When BaHgAs (P6₃/mmc, hexagonal) is calculated with PBEsol, the volume is 29.3 Å³/atom.
We ran PBEsol on WMoN₂ (P3̄m1, trigonal) and found that its density of states N(E) averaged over approximately EF ± 0.2 eV is 0.433 states/eV per atom and its mean carrier speed at the Fermi energy is 7.424 10⁵ m/s.
We ran PBEsol on Ta₂NbC₃ (P3, trigonal) (with the lattice vectors of Ta₂NbN₃) and found that its theoretical energy gap is 0.00 eV.
When YGa3 (Pm-3m) (at 10 GPa) is calculated with PBE, the volume is 17.5 Å³/atom.
We ran GW (G0W0 from LDA) on 2H-WSe₂ (remark: doubtful) and found that its theoretical energy gap is 1.15 eV. Measurements on it find a band gap of 1.2 eV (2H).
We ran optB88-vdW on a sheet of ZrSSe (on the lattice of TiSSe) and found that its density of states N(E) averaged over approximately EF ± 0.2 eV is 0.269 states/eV per atom.
We ran CHGNet 0.3.0 (machine-learned potential) on GeSiO4 (Cmmm) and found that its minimum optical phonon frequency ω_min at the Γ point (imaginary modes negative) is 158.1 cm^-1.
When LaLuNb2O8 (I-4) is calculated with SevenNet-l3i5+D3(BJ) (machine-learned potential) (remark: without LO-TO splitting), the top zone-centre optical mode is 773 cm^-1.
We ran PBEsol on In2GaTe2Se (P3m1) (-4.5% biaxial strain in the (0001) plane, other dimensions held) and found that its density of states N(E) averaged over approximately EF ± 0.2 eV is 0.385 states/eV per atom and its mean biaxial stress (tension positive) is -6.228 GPa.
When RuNbO4 (Cmmm) (-1.2% biaxial strain in the (001) plane) is calculated with PBE, the volume is 11.4 Å³/atom.
We ran LDA on Mg₂SSe (P4̄m2, tetragonal) (uniaxially strained by -0.8% along [001]) and found that its volume is 24.1 Å³/atom.
We ran PBEsol on MnCo₃Ni (R3m, rhombohedral) (under 4 GPa) and found that its volume is 10.1 Å³/atom.
When PbCaTi₂O₆ (I4̄2m, tetragonal) is calculated with r2SCAN (remark: doubtful), the electron effective mass m* is 0.89 m_0.
We ran PET-OMat-S (machine-learned potential) on Co₃Pd₃In₂Bi₂ (Pmm2, orthorhombic) and found that its volume is 18.7 Å³/atom.
We ran HSE06@PBE on Ga3AlN4 (P3m1) and found that its theoretical energy gap is 3.39 eV. In experiments on Al0.25Ga0.75N (alloy, amorphous), the optical gap is 4.1 eV (film, from transmission cutoff near 300 nm, UV-visible transmission).
When TaMoSe₂Te₂ (P6̄m2, hexagonal) (uniaxially strained by -2.4% along [11̄00]) is calculated with rev-vdW-DF2, the average lateral strain is 0.625 %.
We ran LDA (VWN) on BiPb (R3̄m, rhombohedral) and found that its mean carrier speed at the Fermi energy is 13.33 10⁵ m/s.
We ran PBEsol on ZnGa₂SiO₆ (P4/mmm, tetragonal) and found that its density of states N(E) averaged over approximately EF ± 0.2 eV is 0.310 states/eV per atom.
When willemite-II Si₃N₄ (I4̄3d, cubic) is calculated with HSE06@PBE, the theoretical energy gap is 5.52 eV. When Si3N4 (amorphous) is measured, the band gap is 5.0 eV (298 K).
When B₃AlP₂Sb₂ (Amm2, orthorhombic) is calculated with PET-MAD-S 1.6 (machine-learned potential), the volume is 16.7 Å³/atom.
We ran TPSS on Y₃Si₆N₁₁ (P4bm, tetragonal) and found that its electron effective mass m* is 1.97 m_0.
When InGaN₂ (P3m1, trigonal) (biaxial ε∥ = +1.2%, (0001) plane) is calculated with HSE06@PBE, the theoretical minimum vertical band gap is 1.252 eV. When In0.5Ga0.5N (alloy, wurtzite, P63mc) is measured, the band gap is 1.75 eV (film, 295 K, optical absorption).
When bcc Fe (Im-3m) is calculated with PBEsol, the elastic modulus C12 is 174.8 GPa, the elastic modulus C44 is 124.6 GPa and the maximum local spin moment is 2.102 μ_B. Experimentally, it has a C12 of 146 GPa (single crystal, derived from measured Young's and shear moduli), a C44 of 116 GPa (bcc, 250 K) and an ordered moment of 2.22 μB (bcc, for Fe, polarised neutron diffraction).
We ran PBEsol on Bi₄PO₄Br (C2/m, monoclinic) and found that its bulk modulus K is 68 GPa.